DFT results

## SnSi3 (R3m), +3% uniaxial strain along [0001]
DFT (PBEsol) results
avg. transverse strain εT: -0.623 %

## VPtTe4 (P2/m), at 4 GPa
DFT (PBE) results
net spin moment: 0.28 μ_B/atom

## Ga2SeS, sheet, +1% biaxial strain in its plane
CHGNet 0.3.0 (machine-learned potential) results
strain energy Es: 0.945 meV/atom
mean in-plane 2D stress (positive = tensile): 0.448 N/m

## MgZnO2 (Pmc21), -1.6% uniaxial strain along [100]
PET-MAD-S 1.6 (machine-learned potential) results
mean atomic volume: 11.7 A^3/atom

## hexagonal diamond Si (P63/mmc)
MACE-MPA-0 (machine-learned potential) results
mean atomic volume: 20.6 A^3/atom
experiment: Si (Fd-3m): volume 20.02 Å³/atom (298 K, diffraction)

## Ta6SnGe (Pm-3)
DFT (PBEsol) results
E_form: -0.12 eV/atom

## SrYbMg4Sb4 (P2/m)
HSE06 hybrid DFT results
remark: doubtful: the step to a band edge, which was taken from another method's bands, may not hold here; 4f levels left out
theoretical direct gap Eg,dir: 1.250 eV

## Fe6PdNi (P4/mmm)
DFT (PBEsol) results
electronic DOS in a window of about ±0.2 eV centered on the Fermi energy: 1.014 states/eV per atom
DOS spin polarization near EF: -61.41 %
largest local spin magnetic moment μ_spin: 2.680 μB

## Ag2MnSi (Fm-3m)
DFT (PBEsol) results
net spin moment: 1.02 μ_B/atom

## InGa3Se4 (P3m1)
revTPSS results
remark: doubtful: it includes the strain energy of another functional's geometry
E_form: -0.53 eV/atom

## Sc3InN4 (Pm-3m)
mBJ results
me*: 0.46 m0

## KPtS6I (P312), +1.5% biaxial strain in the (10-10) plane
DFT (PBE) results
electronic DOS in a window of about ±0.2 eV centered on the Fermi energy: 0.847 states/eV per atom